Formula & Symmetry & System & measured & Method & Remark & Result \\
\hline
Hf3ZrO8 & P-42m & -3% uniaxial strain along [001] & - & r²SCAN & doubtful: two programs disagree under PBEsol & directionally averaged hole effective mass (harmonic mean) 1.766 m₀; strain energy E_s 10.29 meV atom⁻¹; axial stress under uniaxial loading (tensile positive) -10.30 GPa \\
TaNbSe3Te & P3m1 & - & - & rVV10 & - & enthalpy of formation -0.64 eV per atom \\
NbZr2TiSi4 & Pm & - & - & SevenNet-0 (machine-learned potential) & without LO-TO splitting & ω_max(Γ) 360 cm^-1 \\
La3Si2 & P4/mbm & at 4 GPa & - & optB86b-vdW & - & electronic density of states near the Fermi level (within about 0.2 eV) 1.079 states/eV per atom \\
α-Sn & Fd-3m & - & - & GGA-PBE & doubtful & electronic density of states near the Fermi level (within about 0.2 eV) 0.086 states/eV per atom \\
rock-salt InN & Fm-3m & geometry optimized from Pmmn & InN (P63mc): volume 15.39 Å³/atom (diffraction) & GGA-PBE & - & average volume per atom 13.0 Å3/atom \\
β-Y2Si2O7 & - & uniaxial strain ∥ [001]: -0.8% & unstrained Y2Si2O7 (C2/m): volume 12.92 Å³/atom (280 K, diffraction) & GGA-PBE & - & average volume per atom 13.3 Å3/atom \\
WSeTe & Pm & +1% (001) biaxial strain & - & optB88-vdW & - & electronic density of states near the Fermi level (within about 0.4 eV) 0.298 states/eV per atom; strain energy E_s 3.092 meV atom⁻¹; average in-plane stress (tensile positive) 1.745 GPa \\
TaNbP2 & C2 & - & - & GGA-PBE & - & enthalpy of formation -0.99 eV per atom \\
NbTaC2 & P4/mmm & - & - & optB86b-vdW & - & electronic density of states near the Fermi level (within about 0.2 eV) 0.348 states/eV per atom; ⟨v_F⟩ 8.401 10⁵ m/s; Voigt–Reuss–Hill shear modulus 227.2 GPa; E_Hill 551.5 GPa; elastic modulus C11 606.1 GPa; elastic modulus C12 241.1 GPa \\
fluorite-type PtIn2 & - & -2% (001) biaxial strain & unstrained PtIn2 (Fm-3m): volume 21.37 Å³/atom (diffraction) & GGA-PBEsol & - & average volume per atom 21.3 Å3/atom \\
Ti6IrAu & Pm-3 & uniaxial strain ∥ [001]: +3% & - & PET-MAD-S 1.6 (machine-learned potential) & - & average volume per atom 16.4 Å3/atom \\
SnSiO4 & Pmn2_1 & -0.75% (100) biaxial strain & - & GGA-PBEsol & without LO-TO splitting & ω_max(Γ) 883 cm^-1 \\
AlPO4 & I-4 & - & - & AM05 & without LO-TO splitting & ω_max(Γ) 1056 cm^-1 \\
ThCr2Si2-type BaRu2As2 & I4/mmm & - & - & GGA-PBE & - & c-axis resistivity–mean free path product 35.24 10⁻¹⁶ Ω m² \\
PbSrTi2O6 & Fm-3m & uniaxial strain ∥ [001]: -1% & - & r²SCAN & - & strain energy E_s 1.137 meV atom⁻¹; axial stress under uniaxial loading (tensile positive) -2.842 GPa \\
PbSb2S2Te2 & R3m & - & - & rev-vdW-DF2 & - & average volume per atom 28.1 Å3/atom \\
CuAu-type InGaAs2 & - & +1.6% (001) biaxial strain & Ga0.5In0.5As (alloy, F-43m): band gap 0.72 eV (polycrystal, 300 K, direct, n = 5e16 to 2.5e18 cm-3, photoconductivity) & HSE & - & calculated energy gap 0.59 eV \\
Hf3ZrSe8 & C2/m & -1% (100) biaxial strain & - & PET-OMat-S+D3(BJ) (machine-learned potential) & - & average volume per atom 23.9 Å3/atom \\
δ1-MoN & - & - & - & GGA-PBEsol & - & electronic density of states near the Fermi level (within about 0.2 eV) 0.529 states/eV per atom; ⟨v_F⟩ 6.440 10⁵ m/s; total-energy difference E − E_P63mc 100.8 meV atom⁻¹ \\
V6GaSn & Pm-3 & AFM stacking of FM (111) layers & - & GGA-PBEsol & - & net magnetization 0.00 Bohr magnetons per atom \\
Pb6Zn2S3Se5 & Pm & in the unit cell of Pb6Cd2S3Se5 & - & r²SCAN & doubtful & electron effective mass 0.22 m₀ \\
BiS2 & P-3m1 & - & - & PBE+D3(BJ) & doubtful: it relaxed to a cell whose proportions differ from the given one's by over 8% & enthalpy of formation -0.21 eV per atom \\
Na2ZnSiO4 & Pc & +2.4% biaxial strain in the (001) plane, other dimensions held & - & MACE-MPA-0 (machine-learned potential) & - & strain energy E_s 6.867 meV atom⁻¹; average in-plane stress (tensile positive) 3.321 GPa \\
ZrWMo2N4 & P2/m & at 4.5 GPa & - & rVV10 & - & electronic density of states near the Fermi level (within about 0.2 eV) 0.459 states/eV per atom \\
PbSnS2 & R-3m & in the unit cell of PbSnSe2 & unstrained PbSnS2 (Pnma): optical gap 1.05 eV & GGA-PBEsol & doubtful: the gap is so narrow that the bands may be crossed or inverted & calculated energy gap 0.07 eV \\
GaSb & - & -0.75% (110) biaxial strain & - & PET-OMat-S+D3(BJ) (machine-learned potential) & - & average volume per atom 28.5 Å3/atom \\
GeBi3SbS7 & P3m1 & - & - & rVV10 & - & average volume per atom 25.5 Å3/atom \\
rock-salt NaBr & - & - & static permittivity 6.4 (NaCl type, infrared reflectivity oscillator fit) & GGA-PBE & - & static k value 7.0 \\
α-PbO2-type SnO2 & - & +1% (010) biaxial strain & SnO2 (Pbcn): band gap 3.74 eV (film, optical transmission) & GGA-PBEsol & - & calculated energy gap 1.06 eV \\
CsH2AsO4 & P2_1/m & uniaxial strain ∥ [100]: -0.5% & - & MACE-MPA-0 (machine-learned potential) & - & strain energy E_s 0.079 meV atom⁻¹; axial stress under uniaxial loading (tensile positive) -0.301 GPa \\
Zr2NbV2Re & C2/m & (010)-plane biaxial strain: +3%, cell clamped out of plane & - & GGA-PBEsol & - & electronic density of states near the Fermi level (within about 0.2 eV) 1.247 states/eV per atom; strain energy E_s 36.33 meV atom⁻¹; average in-plane stress (tensile positive) 10.79 GPa \\